{"compound": "Ba2InGaO4F2", "space_group": "I4/mmm", "method": "DFT-LDA", "mean atomic volume [A^3/atom]": 13.4}
{"compound": "B2AsSb", "space_group": "#160", "method": "BLYP", "average electron effective mass [m_e]": 0.31}
{"compound": "Ti2NBr", "space_group": "#25", "system": "biaxially strained by +0.75% in the (001) plane", "method": "rev-vdW-DF2", "near-Fermi-level density of states (DOS, window half-width ≈ 0.2 eV) [states/eV per atom]": 0.567, "Fermi velocity averaged over the Fermi surface [10⁵ m/s]": 2.185}
{"compound": "MoReS2Se2", "system": "nanosheet, under an in-plane biaxial strain of -0.8%", "method": "GGA-PBEsol", "near-Fermi-level density of states (DOS, window half-width ≈ 0.2 eV) [states/eV per atom]": 0.495}
{"compound": "Ba2Sn3", "space_group": "#71", "system": "biaxially strained by -0.8% in the (010) plane", "method": "GGA-PBEsol", "mean atomic volume [A^3/atom]": 34.2}
{"compound": "ordered Mg2Si0.5Ge0.5", "space_group": "#166", "system": "biaxially strained by -0.8% in the (0001) plane", "method": "PET-MAD-S 1.6 (machine-learned potential)", "mean atomic volume [A^3/atom]": 21.0}
{"compound": "open-framework Si (Si24)", "system": "(001)-plane biaxial strain: -2.25%, cell clamped out of plane", "method": "SCC-DFTB (tight binding)", "calculated Eg [eV]": 1.84, "expt.": "unstrained Si (Cmcm): band gap = 1.29 eV (powder, optical absorption edge)"}
{"compound": "Al4P3N", "space_group": "P-43m", "method": "r²SCAN", "bulk modulus B0 [GPa]": 109}
{"compound": "ordered Ge0.3Si0.7", "space_group": "#160", "system": "biaxially strained by +1.6% in the (010) plane", "method": "PET-OMAD-S (machine-learned potential)", "mean atomic volume [A^3/atom]": 21.2}
{"compound": "ordered Mg3Sb1.5As0.5", "space_group": "#166", "method": "GGA-PBEsol", "E_f [eV atom⁻¹]": -0.29}
{"compound": "MgAl2ZrO6", "space_group": "#44", "method": "GGA-PBEsol", "calculated Eg [eV]": 3.58}
{"compound": "Pb2ZrSnO6", "space_group": "#25", "system": "biaxially strained by +1% in the (001) plane", "method": "GGA-PBE", "harmonic average of the effective mass of holes over crystal directions [m_e]": 0.705, "E_strained − E_unstrained [meV/atom]": 1.905, "average in-plane stress (tensile positive) [GPa]": 2.211}
{"compound": "ordered Ta0.5Nb2.5CN2", "space_group": "#12", "method": "PET-OMAD-S (machine-learned potential)", "remark": "without LO-TO splitting", "highest-frequency Γ mode without LO–TO splitting [1/cm]": 710}
{"compound": "SmPdGa3", "space_group": "#119", "method": "WC", "near-Fermi-level density of states (DOS, window half-width ≈ 0.2 eV) [states/eV per atom]": 2.656, "electron spin polarization in an energy window around EF [%]": 81.79, "highest spin moment of any atom [μB]": 5.597}
{"compound": "SnSi11", "space_group": "P3m1", "method": "SevenNet-l3i5 (machine-learned potential)", "elastic stiffness coefficient c44 [GPa]": 31.36}
{"compound": "zinc-blende GaP", "space_group": "F-43m", "method": "AM05", "remark": "doubtful: it includes the strain energy of another functional's geometry", "total-energy difference E − E_R-3m [meV/atom]": -127.2}
{"compound": "ordered GaSe0.75S0.25", "space_group": "#156", "method": "PBE+D3(BJ)", "lattice parameter a [angstrom]": 3.737, "cell parameter along the c axis [angstrom]": 15.86, "mass per unit volume [g/cc]": 4.745, "average nearest-neighbor distance [angstrom]": 2.445}
{"compound": "NaCuI2", "space_group": "#123", "method": "GGA-PBE", "mass per unit volume [g/cc]": 4.962, "average nearest-neighbor distance [angstrom]": 3.053, "lattice parameter a [angstrom]": 4.318, "cell parameter along the c axis [angstrom]": 6.109, "average distance from the I site to its 6 nearest neighbors [angstrom]": 3.054}
{"compound": "Sn3SSe5", "system": "nanosheet, under an in-plane biaxial strain of +1%", "method": "HSE03", "remark": "doubtful", "ionization potential [eV]": 6.54}
{"compound": "delta-HAlO2", "space_group": "#31", "method": "r²SCAN", "mean atomic volume [A^3/atom]": 7.0, "expt.": "volume = 7.05 Å³/atom (diffraction)"}
{"compound": "CoNi2AgAl4", "space_group": "#123", "method": "DFT-LDA", "E_f [eV atom⁻¹]": -0.50}
{"compound": "ordered Ba0.5Sr0.5ZrO3", "space_group": "#123", "system": "biaxially strained by -3% in the (001) plane", "method": "DFT-LDA", "calculated Eg [eV]": 3.20}
{"compound": "calcite-type GaBO3", "space_group": "#167", "system": "biaxially strained by +1% in the (10-10) plane", "method": "r²SCAN", "cell parameter along the c axis [angstrom]": 14.34, "mass per unit volume [g/cc]": 4.913, "average nearest-neighbor distance [angstrom]": 1.501, "shortest Ga nearest-neighbour distance [angstrom]": 1.991, "longest Ga bond length in the first coordination shell [angstrom]": 2.018, "out-of-plane strain normal to (10-10) [%]": -0.603, "expt.": "unstrained GaBO3 (R-3c): a = 4.566, c = 14.176 Å (100 K, diffraction)"}
{"compound": "ordered Hf0.5Zr0.5I4", "space_group": "#3", "method": "PET-MAD-S 1.6+D3(BJ) (machine-learned potential)", "bulk modulus B0 [GPa]": 12}
{"compound": "Cu2HgCl4", "space_group": "I-42m", "method": "r²SCAN", "remark": "doubtful: the gap is so narrow that the bands may be inverted", "average electron effective mass [m_e]": 0.21}
{"compound": "ordered CdSe0.25Te0.75", "space_group": "#156", "method": "GGA-PBE", "harmonic average of the effective mass of holes over crystal directions [m_e]": 0.131}
{"compound": "PbZnTe2", "space_group": "P-6m2", "system": "at 2 GPa", "method": "PBE+D3(BJ)", "mean atomic volume [A^3/atom]": 32.9}
{"compound": "Cu3ZnSSe3", "space_group": "#6", "method": "GGA-PBE", "E_f [eV atom⁻¹]": -0.25}
{"compound": "Ga6N3P2As", "space_group": "P3m1", "system": "+1.2% biaxial strain in the (0001) plane", "method": "r²SCAN", "calculated Eg [eV]": 0.00}
{"compound": "LiBS2", "space_group": "#156", "system": "uniaxial strain ∥ [0001]: +2%, transverse dimensions constant", "method": "rev-vdW-DF2", "calculated minimum vertical band gap [eV]": 1.073}
{"compound": "TiAg", "space_group": "#129", "system": "keeping the TiCu lattice", "method": "GGA-PBEsol", "min. optical phonon freq. at Γ (imag. as negative) [1/cm]": 192.5}
{"compound": "Sc2AlN3", "space_group": "C2/m", "method": "GGA-PBEsol", "remark": "doubtful: the gap is so narrow that the bands may be inverted", "harmonic average of the effective mass of holes over crystal directions [m_e]": 0.402}